formula & symmetry & system & experiment & functional & mean atomic volume [Å3/atom] \\
\hline
PdPb$_{2}$ & I4/mcm, tetragonal & under uniaxial strain of +3% in the [001] direction & unstrained PdPb2 (I4/mcm): volume = 22.95 Å³/atom (diffraction) & PBE & 25 \\
1T-PdTe$_{2}$ & - & external pressure of 8 GPa & PdTe2 (P-3m1) at ambient pressure: volume = 23.90 Å³/atom (113 K, diffraction) & PBEsol & 22 \\
L12 HfRh$_{3}$ & - & external pressure of 15 GPa & HfRh3 (Pm-3m) at ambient pressure: volume = 14.96 Å³/atom (diffraction) & PBEsol & 14 \\
VSi & F$\bar{4}$3m, cubic & - & - & PBE & 21 \\
MnP-type NiSi & Pnma, orthorhombic & - & volume = 12.09 Å³/atom (diffraction) & r2SCAN & 12 \\
NbW & Cmmm, orthorhombic & external pressure of 6 GPa & - & SCAN & 16 \\
ordered ZnTe$_{0.25}$S$_{0.25}$Se$_{0.5}$ & P3m1, trigonal & (0001)-plane biaxial strain: -1% & - & LDA & 22 \\
delta-WN & - & external pressure of 16 GPa & WN (P-6m2) at ambient pressure: volume = 10.23 Å³/atom (diffraction) & PBE & 10 \\
TaSi & Cmmm & - & - & r²SCAN+rVV10 & 16 \\
AlBN$_{2}$ & P$\bar{4}$m2, tetragonal & (110)-plane biaxial strain: +1% & - & PBEsol & 8 \\
Ga$_{2}$Al$_{3}$BN$_{6}$ & P3m1, trigonal & - & - & PET-OMAD-S (machine-learned potential) & 10 \\
Ru2CoIrSi8 & R3m & - & - & PBEsol & 14 \\
ordered Cd$_{0.25}$Zn$_{0.75}$Te & Cm, monoclinic & (001)-plane biaxial strain: -1.5% & - & RPBE & 32 \\
Ba$_{2}$CuTe$_{3}$ & P$\bar{6}$, hexagonal & - & - & PBE & 49 \\
PbCu$_{2}$O$_{3}$ & Cmmm, orthorhombic & - & - & PET-OMat-S (machine-learned potential) & 14 \\
1T-TiSe$_{2}$ & - & (0001)-plane biaxial strain: +2% & unstrained TiSe2 (P-3m1): volume = 21.60 Å³/atom (diffraction) & PBE+D3(BJ) & 21 \\
ordered Hf$_{0.5}$Ti$_{0.5}$VO$_{4}$ & Imm2, orthorhombic & (001)-plane biaxial strain: +1.6% & - & LDA & 10 \\
HfNb$_{7}$C$_{2}$N$_{6}$ & Pmm2, orthorhombic & (100)-plane biaxial strain: -1.2% & - & r2SCAN & 11 \\
Mg$_{4}$ZrSnO$_{8}$ & F$\bar{4}$3m, cubic & - & - & rigid-ion Morse (force field) & 12 \\
ordered Sn$_{0.5}$Ge$_{0.5}$O$_{2}$ & Cmmm, orthorhombic & (001)-plane biaxial strain: -1% & - & PBEsol & 11 \\
CuBiTe2 & R-3m & at 3 GPa & - & PBEsol & 25 \\
PbSi$_{3}$O$_{8}$ & Cmmm, orthorhombic & - & - & PBE & 10 \\
ordered AlP$_{0.5}$As$_{0.5}$ & R3m, rhombohedral & - & - & LDA & 21 \\
AuSbO$_{2}$ & R$\bar{3}$m, rhombohedral & - & - & PW91 & 18 \\
W3MoS8 & Imm2 & -2% uniaxial strain along [100] & - & PBE+D3(BJ) & 17 \\
Hf$_{3}$Zr$_{3}$CN$_{5}$ & Cm, monoclinic & under uniaxial strain of +3% in the [100] direction & - & PET-MAD-S 1.6 (machine-learned potential) & 12 \\
TiNb$_{2}$TaO$_{8}$ & Pm, monoclinic & - & - & SevenNet-l3i5 (machine-learned potential) & 12 \\
ZnB4Sn & Pmmm & external pressure of 16 GPa & - & rev-vdW-DF2 & 10 \\
TiNbWN$_{3}$ & Imm2, orthorhombic & - & - & PET-OMat-S (machine-learned potential) & 10 \\
NbSb2 & C2/m & - & volume = 22.35 Å³/atom (diffraction) & PBEsol & 22 \\
nitratine (NaNO$_{3}$) & R$\bar{3}$c, rhombohedral & (0001)-plane biaxial strain: +2.4% & unstrained NaNO3 (R-3c): volume = 12.50 Å³/atom (diffraction) & PET-OMAD-S (machine-learned potential) & 13 \\
Ca2NiWO6 & I4/m & - & Ca2NiWO6 (P21/c): volume = 11.50 Å³/atom (diffraction) & PBE & 12 \\